First-principles data

Crystal, Space group, System, Method, Remark, Calculated energy band gap [eV], experiment
ErTeF, P4/nmm, -, DFT-HSE06, -, 0.00, -
Ta3Pd2, I4/mmm, on the lattice of V3Pd2, HSE12s, -, 0.00, -
Nb2ZnCl6, C2/m, -, HSE06+D3(BJ), -, 0.00, -
BaMn2Bi2, I4/mmm, -, HISS, -, 0.84, -
Bi4 Gd4 Pd3 Pt1, "P-43m, No. 215", -, DFT-HSE06, -, 0.00, -
Y2Ni2Te, P-6m2, -, HSE12s, -, 0.00, -
Ba3MoS6, C2/m, -, DFT-HSE06, -, 0.61, -
Ge2 Hf1 Ta2 Zr1, "I4mm, No. 107", -, DFT-r2SCAN, -, 0.00, -
spinel zinc gallate, "Fd-3m, No. 227", -1% strain applied along the [111] axis, DFT (LDA), -, 2.54, -
CdTiN2, R-3m, -, N12-SX, -, 1.80, -
In5 Sb3 Sn1 Te1, "P1, No. 1", -1.2% strain applied along the [010] axis, DFT-r2SCAN, doubtful: the gap is so narrow that the bands may be crossed or inverted, 0.04, -
ordered ZnS0.75Te0.25, "R3m, No. 160", -, mBJ, -, 1.54, -
B1 Se1 Ti1 Zr1, "P-6m2, No. 187", constrained to the ZrTiCSe lattice, WC, -, 0.00, -
F1 Pr1 Se1, "P4/nmm, No. 129", -, DFT-HSE06, -, 1.71, -
selenium dioxide, "Fdd2, No. 43", -, DFT-HSE06, -, 3.98, -
ordered Mg0.5Zn0.5Rh, "Fm-3m, No. 225", -, rMS-RPBEl, -, 0.00, -
ZnCdSn3O8, Cm, +1.5% uniaxial strain along [010], HLE16, -, 2.55, -
HfCo2Ag, P4/mmm, -, PBEsol+DMFT, -, 0.00, -
Ir2 Mg1 Mo1, "P4/mmm, No. 123", -, DFT-r2SCAN, -, 0.00, -
ZrAlB4, Pmmm, 1 + 1 superlattice, HISS, -, 0.00, -
Mg3 Se1 Te3 Zn1, "Cm, No. 8", -, DFT-HSE06, -, 2.51, -
InGa4Sb5, R3m, at 1.5 GPa, DFT-r2SCAN, -, 0.22, -
Al1 As4 Ga2 In1, "Pmm2, No. 25", +2.4% biaxial (100) strain at constant perpendicular cell length, vdW-DF3-opt1, -, 0.00, -
Mo1 Si6 W2, "C222, No. 21", -, MN12-SX, -, 0.36, -
hafnium oxide, "Pca2_1, No. 29", "(100) biaxial strain, ε = -2%", DFT-HSE06, -, 6.17, unstrained HfO2 (phase not stated): band gap = 5.8 eV (approximate)
Ag1 C1 N1 O1, "Cmcm, No. 63", "(100) biaxial strain, ε = +1%", HSE06+D3, doubtful: it relaxed to a cell whose proportions differ from the given one's by over 8%, 3.52, unstrained Ag1 C1 N1 O1 (Cmcm): optical gap = 4.0 eV (optical)
Hg1 Se3 Te2 Zn4, "Imm2, No. 44", -, DFT-HSE06, -, 1.30, -
Nb2 S8 Sn1 Ti1, "P-1, No. 2", -, vdW-DF, -, 0.00, -
Cu2 Ga2 S1 Se1 Te2, "C2, No. 5", -, DFT-HSE06, -, 1.31, -
ruthenium tetroxide, "I-42m, No. 121", at 1.5 gigapascals, HSE06+D3, -, 3.60, -
alpha-boron, "R-3m, No. 166", "+2.25% uniaxial deformation along [11-20], cell otherwise fixed", DFT (LDA), -, 1.63, unstrained B (phase not stated): band gap = 1.53 eV (298 K)
Sr3CaSe8, P2, +2.4% uniaxial strain along [001], DFT-HSE06, -, 1.44, -